{"compound": "Ba1 Ca1 Sb2 Zn1", "space_group": "Cmc21", "system": "neutral Zn on the Ca site (Zn(Ca)), 30-atom supercell", "method": "DD-r²SCANH", "calculated width of the largest electronic gap close to E_F [eV]": 0.701, "calculated highest occupied to lowest unoccupied eigenvalue gap [eV]": 0.701}
{"compound": "Zn3STe2", "space_group": "C222", "system": "Al substituting for Zn (next to 4 Te), 1 in 12", "method": "HSE06", "calculated width of the largest electronic gap close to E_F [eV]": 1.090, "calculated highest occupied to lowest unoccupied eigenvalue gap [eV]": 0.000}
{"compound": "tetragonal perovskite KNbO3", "system": "Ni substituting for Nb (Ni(Nb)), 25% Ni doping", "method": "LAK", "calculated width of the largest electronic gap close to E_F [eV]": 1.221, "calculated highest occupied to lowest unoccupied eigenvalue gap [eV]": 0.000}
{"compound": "Ba3 Ca1 Te4", "space_group": "Cmmm", "system": "neutral O interstitial (O(i)), 32-atom supercell", "method": "HISS", "calculated width of the largest electronic gap close to E_F [eV]": 2.558, "calculated highest occupied to lowest unoccupied eigenvalue gap [eV]": 2.558}
{"compound": "rhombohedral Al4C3", "space_group": "R-3m", "method": "DD-RSH-CAM", "calculated width of the largest electronic gap close to E_F [eV]": 2.313, "calculated highest occupied to lowest unoccupied eigenvalue gap [eV]": 2.313, "measured": "band gap = 2.3 eV (single crystal, optical absorption)"}
{"compound": "La1 O6 Pb1 Sb1", "space_group": "P312", "system": "neutral O-site vacancy (V(O)), 27-atom supercell", "method": "HSE06", "calculated width of the largest electronic gap close to E_F [eV]": 2.863, "calculated highest occupied to lowest unoccupied eigenvalue gap [eV]": 2.863}
{"compound": "SeS", "space_group": "P1", "method": "evGW@r²SCAN", "calculated width of the largest electronic gap close to E_F [eV]": 2.187, "calculated highest occupied to lowest unoccupied eigenvalue gap [eV]": 2.187}
{"compound": "stannite-type Cu2CdSiTe4", "system": "W substituting for Cu (W(Cu)), 10% W doping", "method": "HSE06", "remark": "doubtful", "calculated width of the largest electronic gap close to E_F [eV]": 0.415, "calculated highest occupied to lowest unoccupied eigenvalue gap [eV]": 0.000}
{"compound": "Te3Se8IO3", "space_group": "P1", "system": "far pair", "method": "PBE0", "calculated width of the largest electronic gap close to E_F [eV]": 1.785, "calculated highest occupied to lowest unoccupied eigenvalue gap [eV]": 1.785}
{"compound": "alpha-Cu3V2O8", "method": "HSE06", "calculated width of the largest electronic gap close to E_F [eV]": 2.916, "calculated highest occupied to lowest unoccupied eigenvalue gap [eV]": 2.916, "largest local magnetic moment (spin contribution) [μB]": 0.761, "measured": "band gap = 2.18 eV (powder, diffuse reflectance)"}
{"compound": "Cd1 Ge1 N2", "space_group": "I-42d", "system": "Ag substituting for Cd (Ag(Cd)), 6.25% Ag doping", "method": "HSE12s", "remark": "doubtful", "calculated width of the largest electronic gap close to E_F [eV]": 1.329}
{"compound": "Ag1 Mn1 Na1 Te2", "space_group": "P3m1", "system": "As substituting for Te (As(Te)) (next to 1 Ag and 3 Mn), substitution level 1/12", "method": "LDA", "remark": "not the ground state", "calculated width of the largest electronic gap close to E_F [eV]": 0.279, "calculated highest occupied to lowest unoccupied eigenvalue gap [eV]": 0.000}
{"compound": "Ge2 Hf1 O8 Ti1", "space_group": "P2", "method": "HSE06", "calculated width of the largest electronic gap close to E_F [eV]": 4.327, "calculated highest occupied to lowest unoccupied eigenvalue gap [eV]": 4.327}
{"compound": "Hg2 S1 Te5 Zn4", "space_group": "Cm", "method": "TPSSh", "calculated width of the largest electronic gap close to E_F [eV]": 0.913, "calculated highest occupied to lowest unoccupied eigenvalue gap [eV]": 0.913}
{"compound": "Cl3 K1 Mn1", "space_group": "P-1", "system": "neutral Cl-site vacancy (V(Cl)) (site 1 of 3), 30-atom supercell", "method": "HSE06", "calculated width of the largest electronic gap close to E_F [eV]": 3.019, "calculated highest occupied to lowest unoccupied eigenvalue gap [eV]": 1.160, "M_tot per cell [μB]": 1, "largest local magnetic moment (spin contribution) [μB]": 4.485}
{"compound": "Al3 In1 Te4", "space_group": "P63mc", "system": "Si substituting for Al (Si(Al)) (site 2 of 3), substitution level 1/18", "method": "r²SCAN+D3(BJ)", "remark": "doubtful: the moment doesn't fit the electron count, so bands are partly filled on this k-mesh", "calculated width of the largest electronic gap close to E_F [eV]": 0.671, "calculated highest occupied to lowest unoccupied eigenvalue gap [eV]": 0.000}